Simulation summary

Q: What does r2SCAN give for CrRhV3 in No. 12?
A: The V/N is 13.1 Å^3/atom.

Task: estimate the r2SCAN+U result for KLi6WO6 in R-3m.
Answer: V/N 9.9 Å^3/atom

Q: What does r2SCAN give for AmPt in No. 63?
A: The V/N is 23.6 Å^3/atom.

Q: What does r2SCAN+rVV10 give for Br2Rb5Te2 in No. 64?
A: The V/N is 41.4 Å^3/atom.

Q: What does r2SCAN+U give for F6MnSr in No. 163?
A: The V/N is 14.5 Å^3/atom.

Q: What does r2SCAN give for ordered SrMg0.8Zn0.2 in No. 123?
A: The V/N is 35.3 Å^3/atom.

Task: estimate the r2SCAN+rVV10 result for CsMnZrS3 in Cmcm.
Answer: V/N 24.5 Å^3/atom

Q: What does r2SCAN give for Bi2CaO8Pu in No. 65?
A: The V/N is 15.1 Å^3/atom.

Task: estimate the r2SCAN+rVV10 result for IrV3Te8 in C2/m.
Answer: V/N 26.0 Å^3/atom

Q: What does r2SCAN give for CeDyN2 in No. 166?
A: The V/N is 15.4 Å^3/atom.

Task: estimate the r2SCAN result for Ge3Ni12V in No. 123.
Answer: V/N 11.0 Å^3/atom

Q: What does r2SCAN give for CaCu5Si2 in No. 71?
A: The V/N is 14.7 Å^3/atom.

Task: estimate the r2SCAN result for Ni3Si2 in No. 62.
Answer: V/N 11.5 Å^3/atom

Task: estimate the r2SCAN+rVV10 result for La2H2ICl3 in P3m1.
Answer: V/N 24.4 Å^3/atom

Task: estimate the r2SCAN result for ScGe in I41/amd.
Answer: V/N 19.1 Å^3/atom

Task: estimate the r2SCAN+rVV10 result for antiperovskite potassium auride oxide.
Answer: V/N 27.8 Å^3/atom
When it is measured, the volume is 28.78 Å³/atom (diffraction).

Q: What does r2SCAN give for Cu3Pd2Zn4 in No. 12?
A: The V/N is 13.1 Å^3/atom.

Q: What does r2SCAN+rVV10 give for CsNaP2Pt in No. 63?
A: The V/N is 24.9 Å^3/atom.

Task: estimate the r2SCAN+rVV10 result for C7H14Br2O3 in No. 31.
Answer: V/N 10.2 Å^3/atom

Q: What does r2SCAN give for Pd2ScZr in No. 123?
A: The V/N is 18.2 Å^3/atom.

Q: What does r2SCAN+rVV10 give for ILaO2Sr in No. 63?
A: The V/N is 24.0 Å^3/atom.

Task: estimate the r2SCAN+U result for K2Cu(SO4)2·6H2O in P21/c.
Answer: V/N 10.4 Å^3/atom
In the lab, K2Cu(SO4)2·6H2O (P21/c) shows a volume of 10.56 Å³/atom (diffraction).

Q: What does r2SCAN give for Al2Pd4ScY in No. 187?
A: The V/N is 17.8 Å^3/atom.

Q: What does r2SCAN give for AuPdSe2 in No. 166?
A: The V/N is 23.2 Å^3/atom.